DFT results

1. SnVAsO6 in P312: DFT-PBEsol (remark: not the ground state; without LO-TO splitting) top zone-centre optical mode 585 1/cm
2. BaS3 in P-421m, under biaxial strain of +1.5% in the (001) plane: DFT (r2SCAN) V/N 25.6 Å³/atom [expt.: unstrained BaS3 (P21212): volume 24.16 Å³/atom (diffraction)]
3. Li2TiN2 in P-3m1, +1.2% uniaxial strain along [1-100]: DFT-PBEsol (remark: doubtful: two programs disagree under PBEsol) total (electronic + ionic) dielectric constant 134.5
4. Zn3LiKO4 in Cm: hybrid DFT (HSE06) calculated E_gap 3.34 eV